{"formula": "monoclinic Sr2Ta2O7", "sg": "C2/m", "xc": "DFT-r2SCAN", "mean atomic volume [Å^3/atom]": 17.9, "observed": "Sr2Ta2O7 (Cmc21): volume 13.84 Å³/atom (diffraction)"}
{"formula": "orthorhombic ordered Sr0.5Ca2.5V2O7", "sg": "Amm2", "xc": "PET-OMAD-S (machine-learned potential)", "mean atomic volume [Å^3/atom]": 11.3}
{"formula": "monoclinic ordered Al0.125In0.125Ga0.75Te0.75S0.25", "sg": "Cm", "xc": "rev-vdW-DF2", "mean atomic volume [Å^3/atom]": 29.1}
{"formula": "monoclinic ordered GeSe0.5Te0.5", "sg": "Cm", "xc": "DFT-r2SCAN", "mean atomic volume [Å^3/atom]": 25.8}
{"formula": "trigonal InGa4AlAs5N", "sg": "P3", "xc": "DFT-r2SCAN", "mean atomic volume [Å^3/atom]": 21.2}
{"formula": "cubic Sc2Ge2O7", "sg": "Fd-3m", "xc": "rigid-ion Morse (force field)", "mean atomic volume [Å^3/atom]": 10.4}
{"formula": "monoclinic ordered Hf0.5Zr0.5Ir3Ge4", "sg": "Cm", "xc": "DFT-r2SCAN", "mean atomic volume [Å^3/atom]": 16.7}
{"formula": "cubic FeIrMnAl", "sg": "F-43m", "xc": "DFT-HSE06", "remark": "doubtful", "mean atomic volume [Å^3/atom]": 14.0}
{"formula": "tetragonal LaCuIrGe2", "sg": "I-4m2", "xc": "SevenNet-0 (machine-learned potential)", "mean atomic volume [Å^3/atom]": 19.0}
{"formula": "tetragonal ordered HgGe0.5Si0.5P2", "sg": "I-4", "xc": "MACE-MPA-0+D3(BJ) (machine-learned potential)", "mean atomic volume [Å^3/atom]": 21.5}
{"formula": "monoclinic Rh2CoSe6", "sg": "C2/m", "xc": "DFT-PBEsol", "mean atomic volume [Å^3/atom]": 17.9}
{"formula": "triclinic MoPt2Se4STe", "sg": "P1", "xc": "r2SCAN+rVV10", "mean atomic volume [Å^3/atom]": 22.8}
{"formula": "orthorhombic Sr2In3", "sg": "Fdd2", "xc": "PET-OMAD-S (machine-learned potential)", "mean atomic volume [Å^3/atom]": 30.8}
{"formula": "tetragonal ordered SrZr0.5Ti0.5O3", "sg": "I4/m", "xc": "DFT-PBEsol", "mean atomic volume [Å^3/atom]": 12.8}
{"formula": "tetragonal TbRh2Ge2", "sg": "I4/mmm", "xc": "DFT-r2SCAN", "mean atomic volume [Å^3/atom]": 17.5, "observed": "volume 17.43 Å³/atom (diffraction)"}
{"formula": "monoclinic Cu2ZnSnSeTe3", "sg": "Cm", "xc": "PET-OMAD-S (machine-learned potential)", "mean atomic volume [Å^3/atom]": 26.7}